With PET-OMAD-S (machine-learned potential), we obtain for CsRbH4N2 (space group Pm) a V/N of 15.9 Å^3/atom.
With GGA-PBEsol, we obtain for KGaF4 (space group P4/mmm) (remark: doubtful: two programs disagree under PBEsol) a V/N of 15.6 Å^3/atom. Experiment gives KGaF4 (Pnma) a volume of 14.56 Å³/atom (diffraction).
Calculations on PtPd4Bi (space group C2/m, #12) with MACE-MPA-0 (machine-learned potential) yield a V/N of 16.9 Å^3/atom.
With r²SCAN, we obtain for Cu2GeS2Se (space group Imm2, #44) a V/N of 19.3 Å^3/atom.
Calculations on Ba2Al7Sn (space group P-4m2, #115) with optB88-vdW yield a V/N of 24.7 Å^3/atom.
With MS-PBEl, we obtain for Zr4GaC2P (space group P-6m2, #187) a V/N of 16.4 Å^3/atom.
With MACE-MPA-0 (machine-learned potential), we obtain for Y2RuCo3 (space group R-3m, #166) a V/N of 16.2 Å^3/atom.
Calculations on CuSc2O (space group R3m, #160) (-1.5% biaxial strain in the (0001) plane) with r2SCAN+rVV10 yield a V/N of 14.1 Å^3/atom.
Calculations on SrNiTeO6 (space group P312) (+3.6% biaxial strain in the (0001) plane) with r2SCAN+rVV10 yield a V/N of 13.5 Å^3/atom.
Calculations on Mg2PdAg (space group P4/mmm, #123) with OFR2 yield a V/N of 16.5 Å^3/atom.
Calculations on RbLuSe2 (space group R-3m, #166) with PET-OMAD-S (machine-learned potential) yield a V/N of 28.7 Å^3/atom. In experiments on it, the volume is 29.06 Å³/atom (153 K, diffraction).
Calculations on Cs2NaTaSe4 (space group I-42m) with vdW-DF3-opt1 yield a V/N of 33.4 Å^3/atom.
With GGA-PBEsol, we obtain for ilmenite-type ZnSiO3 (space group R-3, #148) (at 2.5 GPa) a V/N of 8.9 Å^3/atom. Experimentally, ZnSiO3 (C2/c) at ambient pressure has a volume of 11.05 Å³/atom (diffraction).
With HSE, we obtain for MoPt2-type VPt2 (space group Immm, #71) a V/N of 14.2 Å^3/atom. Experimentally, it has a volume of 14.39 Å³/atom (diffraction).
Calculations on Cd2Zn2S3Se (space group Cmm2, #35) (+1.2% uniaxial strain along [010]) with Stillinger-Weber (force field) yield a V/N of 23.1 Å^3/atom.
Calculations on 2H-WS2 (space group P63/mmc) with r2SCAN+rVV10 yield a V/N of 18.1 Å^3/atom. When it is measured, the volume is 17.68 Å³/atom (diffraction).
With SOGGA, we obtain for NbRu2 (space group Immm, #71) a V/N of 14.6 Å^3/atom.
Calculations on Sr2Au4ZnAgAl4 (space group C2/m) (at 0.5 GPa) with GGA-PBEsol yield a V/N of 20.4 Å^3/atom.
Calculations on TiCr2 (space group Fd-3m) (+1.5% biaxial strain in the (001) plane) with revTPSS yield a V/N of 13.1 Å^3/atom. In the lab, unstrained TiCr2 (P63/mmc) shows a volume of 14.05 Å³/atom (diffraction).
Calculations on NaSc2BiO6 (space group R3, #146) (at 4 GPa) with SevenNet-0 (machine-learned potential) yield a V/N of 12.7 Å^3/atom.
Calculations on LaYO3 (space group P-3m1, #164) (2 + 2 superlattice) with GGA-PBEsol yield a V/N of 14.6 Å^3/atom.
Calculations on Cs2KMoBr6 (space group Fm-3m, #225) with GGA-PBEsol yield a V/N of 35.7 Å^3/atom.
With DFT-LDA, we obtain for Cs2ZnF5 (space group P4/mmm, #123) (+2% biaxial strain in the (001) plane) a V/N of 19.4 Å^3/atom.
With r2SCAN+SOC, we obtain for Na2SrSnBr6 (space group R3) a V/N of 33.2 Å^3/atom.